{"formula": "CsKAgAs", "sg": "Ama2, No. 40", "xc": "PBEsol", "remark": "doubtful", "static relative permittivity": 13.1}
{"formula": "Pd2Te", "sg": "P63/mmc, No. 194", "xc": "r2SCAN", "volume [Å³/atom]": 19.5}
{"formula": "Al2GaB2P5", "sg": "Cm, No. 8", "xc": "r2SCAN", "theoretical minimum direct band gap [eV]": 0.834}
{"formula": "Ta5V", "sg": "Cmmm, No. 65", "xc": "r2SCAN", "DOS near E_F (about ±0.2 eV) [states/eV per atom]": 1.374}
{"formula": "Zn2SnGeO6", "sg": "R3, No. 146", "xc": "r2SCAN+rVV10", "volume [Å³/atom]": 10.5}
{"formula": "zinc-blende CdS", "xc": "TPSS", "volume [Å³/atom]": 26.2, "measured": "volume 24.81 Å³/atom (diffraction)"}
{"formula": "LiAgCl2", "sg": "P-4m2, No. 115", "xc": "AM05", "formation energy [eV per atom]": -1.07}
{"formula": "PtS2", "sg": "Fd-3m, No. 227", "xc": "PET-OMAD-S (machine-learned potential)", "volume [Å³/atom]": 20.5, "measured": "PtS2 (P-3m1): volume 18.26 Å³/atom (diffraction)"}